With DFT (r2SCAN), we obtain for Mo8IrRuPt4Ni2 in Imm2 a cell volume per atom of 15 Å3/atom. With DFT (r2SCAN), we obtain for monoclinic Cu3Co2Pt4 in C2/m, no. 12 a cell volume per atom of 13 Å3/atom. Calculations on orthorhombic Y3GeC in Cmcm, no. 63 with r²SCAN+SOC yield a cell volume per atom of 22 Å3/atom. With PET-OMat-S (machine-learned potential), we obtain for tetragonal ScRu4Sn3 in I4/mmm, no. 139 a cell volume per atom of 17 Å3/atom. With SevenNet-l3i5 (machine-learned potential), we obtain for tetragonal Sc5ZrAu4 in P4/mmm, no. 123 a cell volume per atom of 21 Å3/atom. Measurements on BaMgGe (P4/nmm) find a volume of 28.42 Å³/atom (diffraction). Calculations on tetragonal BaMgGe in P4/nmm, no. 129 with DFT (PBEsol) yield a cell volume per atom of 28 Å3/atom. Calculations on orthorhombic CsO2Cl in Cmcm, no. 63 with DFT (PBEsol) yield a cell volume per atom of 23 Å3/atom. With MACE-MPA-0 (machine-learned potential), we obtain for NiPdGe in P-62m a cell volume per atom of 14 Å3/atom. With DFT (PBEsol), we obtain for rhombohedral InSbSnS in R3m, no. 160 a cell volume per atom of 30 Å3/atom. With DFT (PBEsol), we obtain for tetragonal Cu4Zn4Al in I4/mmm, no. 139 a cell volume per atom of 13 Å3/atom. Calculations on tetragonal Lu2MoO6 in I-42m, no. 121 with hybrid DFT (HSE06) yield a cell volume per atom of 14 Å3/atom. With PET-MAD-S 1.6 (machine-learned potential), we obtain for monoclinic Ba2N2F in C2/c, no. 15 a cell volume per atom of 21 Å3/atom. Measurements on KAgSe (P4/nmm) find a volume of 25.84 Å³/atom (diffraction). With DFT (r2SCAN), we obtain for tetragonal KAgSe in P4/nmm, no. 129 a cell volume per atom of 26 Å3/atom. With hybrid DFT (HSE06), we obtain for rhombohedral Ta3V3CrGa in R3, no. 146 a cell volume per atom of 15 Å3/atom. Calculations on orthorhombic Li2SiSe2S in Cmc21, no. 36 with PET-OMat-S+D3(BJ) (machine-learned potential) yield a cell volume per atom of 21 Å3/atom. Calculations on orthorhombic PdAl in Pnma, no. 62 with BEEF-vdW yield a cell volume per atom of 16 Å3/atom. Calculations on Ti4RuPd in P4/mmm with DFT (PBEsol) yield a cell volume per atom of 15 Å3/atom. With MACE-MPA-0 (machine-learned potential), we obtain for monoclinic FeRuRh8Ni2 in Cm, no. 8 a cell volume per atom of 14 Å3/atom. Measurements on Ca3SiO (Pnma) find a volume of 20.98 Å³/atom (diffraction). Calculations on cubic inverse perovskite Ca3SiO with DFT (r2SCAN) yield a cell volume per atom of 21 Å3/atom. Experiment gives KHoS2 (R-3m) a volume of 25.39 Å³/atom (303 K, diffraction). Calculations on rhombohedral KHoS2 in R-3m, no. 166 with DFT (PBEsol) (remark: not the ground state) yield a cell volume per atom of 25 Å3/atom. Calculations on monoclinic Ba2V2Ni2As3P in C2, no. 5 with PET-OMat-S (machine-learned potential) yield a cell volume per atom of 21 Å3/atom. Calculations on monoclinic InGa2AlO6 in C2/c, no. 15 with MACE-MPA-0 (machine-learned potential) yield a cell volume per atom of 11 Å3/atom. Calculations on rhombohedral Cd3Hg2SeTe4 in R3m, no. 160 with r²SCAN+D3(BJ)-ATM yield a cell volume per atom of 34 Å3/atom. With DFT (PBEsol), we obtain for Cu4Zn2Sn2SeS3Te4 in Cm a cell volume per atom of 24 Å3/atom. With MACE-MPA-0 (machine-learned potential), we obtain for tetragonal NbMo4 in I4/m, no. 87 a cell volume per atom of 16 Å3/atom. Calculations on WTi2VO8 in Cmmm with r²SCAN+D3(BJ) (remark: not the ground state) yield a cell volume per atom of 11 Å3/atom. Calculations on VMoSi in P-62m with PET-OMat-S (machine-learned potential) yield a cell volume per atom of 14 Å3/atom. With PET-OMAD-S (machine-learned potential), we obtain for monoclinic PtAuAg10 in Cm, no. 8 a cell volume per atom of 16 Å3/atom. With PET-OMAD-S (machine-learned potential), we obtain for orthorhombic KNaPdS2 in Cmc21, no. 36 a cell volume per atom of 22 Å3/atom. Calculations on tetragonal Ba2SeH2 in I4/mmm, no. 139 with DFT (LDA) yield a cell volume per atom of 22 Å3/atom. Calculations on orthorhombic Ge3Si in Pmc21, no. 26 with DFT (PBEsol) yield a cell volume per atom of 22 Å3/atom. With WC, we obtain for cubic Sr2CoVO6 in Fm-3m, no. 225 a cell volume per atom of 11 Å3/atom.